Simulation summary

Hf2N (P42/mnm) by HSE06, intrinsic part, bands filled at 300 K -> spin Hall conductivity (HSE06) -294 ħ/e S/cm, σ_SH (HSE06, spin ∥ spin current) 245 ħ/e S/cm
zirconium nickel tin half-Heusler, temperature: 300, mass of: Zr, mass: 47.9 by Boltzmann equation in r²SCAN+rVV10, with Zr's mass set to 47.9 -> average lattice thermal conductivity at 300 K (BTE, r2SCAN) with the atomic mass of one element changed 20.84 W/m-K, maximum directional κ_L at 300 K from the r2SCAN phonon Boltzmann transport equation with one element's mass modified 20.84 W/m-K, r2SCAN BTE phonon thermal conductivity κ_ph in the direction of poorest heat conduction at 300 K, with one element assigned a different mass 20.84 W/m-K, ratio of maximum to minimum directional lattice thermal conductivity at 300 K from the Boltzmann transport equation with r2SCAN and an altered atomic mass for one element 1.00, orientationally averaged lattice thermal conductivity κ_l at 300 K with monoisotopic elements and mass substitution on one species (Peierls–Boltzmann equation, r2SCAN) 23.43 W/m-K, average phonon linewidth-to-frequency ratio at 300 K from the r2SCAN Boltzmann transport equation with the mass of one element modified 0.38 %
tetragonal FeSr2O4 (I4/mmm) by r²SCAN+DMFT at 600 K with no U on the anions -> ratio of DMFT to DFT optical spectral weight up to 0.5 eV 26 %, DMFT-calculated visible light transmission (VLT) through a 10 nm layer 60.8 %, fraction of incident solar energy absorbed by the flat metal surface in DMFT 76 %, DMFT absorption coefficient at 633 nm 23.5 per μm, 633 nm optical reflectivity within DMFT 27 %, paramagnetic gap from the DMFT optics calculation 0.0 eV
(11-1) monoclinic AlGa3N4 surface (Cm) by DFT-r2SCAN -> surface energy σ 2.0 J/m²
monoclinic bismuth titanate by r²SCANh -> average volume per atom 13 Å³ per atom [measured: Bi4Ti3O12 (Fmmm): volume 12.97 Å³/atom (diffraction)]
In2Ge3Bi2 (Pnnm) by r²SCAN+rVV10 -> volumetric mass density 7.62 g/cm³, E_hull (compound itself excluded from the hull) 241 meV atom⁻¹, cohesive energy per atom 3.01 eV atom⁻¹, Fermi-level density of states 0.43 per eV per atom
Y3ScS6 (Pnnm) by DFT-r2SCAN -> net magnetic moment μ 0.0 Bohr magnetons per atom
tetragonal Hg4MgTe5 (I-4m2) by Boltzmann equation in the hybrid HSE06 (remark: k-mesh untested) -> max/min LTC anisotropy at 300 K (DFT-HSE06 + BTE) 1.31, HSE06-BTE phonon thermal conductivity at 300 K, minimised over all directions 0.87 W/m-K, orientation-averaged phonon thermal conductivity at 300 K calculated with the HSE06 hybrid functional 1.05 W/m-K
orthorhombic Al2Y2LiO5S2 (Immm) by Meep, on r²SCAN -> contrast of the reticle's dense line/space pattern 99.9 %, reticle-induced offset in best focus between two pitches 11.8 nm
monoclinic Cu2Pd5La4 (P2/m) by DFT-r2SCAN -> formation energy from the elements -0.7 eV atom⁻¹
InSn2S4 (C2/m) by r²SCAN+rVV10 -> volumetric mass density 4.68 g/cm³, E_hull (compound itself excluded from the hull) 94 meV atom⁻¹, cohesive energy per atom 3.64 eV atom⁻¹, Fermi-level density of states 0.28 per eV per atom
trigonal Hf2C (P-3m1) by DFT-r2SCAN -> volumetric mass density 12.41 g/cm³, E_hull (compound itself excluded from the hull) 47 meV atom⁻¹, cohesive energy per atom 7.51 eV atom⁻¹, Fermi-level density of states 0.57 per eV per atom
tetragonal UCa2F8 (I4/mmm) by r²SCAN+U (remark: the magnetic order is undecided) -> net magnetic moment μ 0.2 Bohr magnetons per atom
(150) orthorhombic AgCa surface (Cmcm) by r²SCAN+rVV10 -> surface energy σ 0.8 J/m²
rhombohedral Sb4Te2S (R-3m) by Meep, on r²SCAN+D4 -> 193 nm extinction ratio as a wire-grid polarizer 6.2 dB, transmission of the wire grid at 193 nm 20 %
tetragonal Rh5ZrY4 (P4/mmm) by linear response in r²SCAN -> electron-phonon coupling constant λ 0.20
tetragonal AlInMnS4 (I-4) by derived from Berry phases for the Born charges (r²SCAN) -> mean Born dynamical charge on In 2.84 e
monoclinic Al3FeSr2O8 (P2_1) by r²SCAN+U -> theoretical VBM–CBM gap 3.6 eV
CuB4O7 (Cmcm) by r²SCAN+U (remark: without scattering by spins) -> a-axis lattice thermal conductivity κ_lat at 300 K (r2SCAN+U, phonon BTE) 22.80 W/m-K, r2SCAN+U phonon thermal conductivity in the b direction at 300 K from the Boltzmann transport equation 27.45 W/m-K, r²SCAN+U Boltzmann transport lattice thermal conductivity κ_lat along [001] at 300 K 34.05 W/m-K, r2SCAN+U Boltzmann-transport lattice thermal conductivity κ_l along the highest-κ direction at 300 K 34.05 W/m-K, orientation-averaged κ_ph at 300 K with all elements monoisotopic (Boltzmann transport, r2SCAN with a Hubbard U correction) 28.84 W/m-K
orthorhombic SnSrS3 (Pnma) by AMSET (on r²SCAN's bands) -> μ_e in the photodiode 24.8 cm2/V·s, hole mobility in the photodiode 13.3 cm2/V·s
monoclinic InCsS2 (C2/c) by DFT-r2SCAN -> average volume per atom 32 Å³ per atom
trigonal NbHf2C3 (P-3m1) by DFT-r2SCAN -> resistivity ρ at 300 K 27 μΩ-cm
monoclinic AuCuTeSe3 (P2_1/m) by DFT-HSE06 -> average volume per atom 25 Å³ per atom
tetragonal Pd2BiLiO4 (P4/nmm) by derived from AMSET without the carriers' screening of phonons (r²SCAN's bands fitted to HSE06's, with spin-orbit coupling), and from the phonons' Boltzmann equation (r²SCAN) -> peak n-type ZT at 900 K with the lattice thermal conductivity scaled from 300 K 0.191
tetragonal copper(I) azide (I4_1/amd) by BSE on r²SCAN -> nitrogen K-edge XANES linear dichroic signal 7.22 Mb, BSE depth of the lowest-energy N K-edge XAS peak below the CBM 1.8 eV
La2SnSe (I41/amd) by DFT-r2SCAN (remark: without scattering by electrons; metallic, and in good metals electrons carry most of the heat; the lattice part leaves out scattering by electrons, so may be too high) -> lattice contribution to the thermal conductivity along a at 300 K (Boltzmann transport, r2SCAN functional) 10.72 W/m-K, lattice thermal conductivity along the b axis at 300 K (BTE, r2SCAN) 10.72 W/m-K, κ_ph ∥ c (300 K, BTE, r2SCAN) 8.33 W/m-K, isotope-pure κ_ph at T = 300 K, averaged over directions (BTE, r2SCAN) 10.15 W/m-K, r2SCAN-BTE phonon thermal conductivity at 300 K, maximised over all directions 10.72 W/m-K
tetragonal SnGa4Ba4Se12 (P-42_1c) by r²SCAN+rVV10 -> formation energy from the elements -1.4 eV atom⁻¹
tetragonal Ag2Cu3 (P4/nmm) by DFT-r2SCAN -> average volume per atom 14 Å³ per atom
trigonal Ni2SrF6 (P-31m) by r²SCAN+U -> formation energy from the elements -2.9 eV atom⁻¹
hexagonal Pb2Pd3Sb (P6_3/mmc) by r²SCAN+rVV10 -> formation energy from the elements -0.3 eV atom⁻¹
monoclinic W2BaO6 (C2/m) by DFT-HSE06 (remark: without LO-TO splitting) -> highest phonon wavenumber at q = 0 (without LO–TO splitting) 787 cm^-1
orthorhombic CoTaB2 (Pnma) by DFT-PBEsol -> modulus of rigidity (G) 192 GPa, E-modulus 480 GPa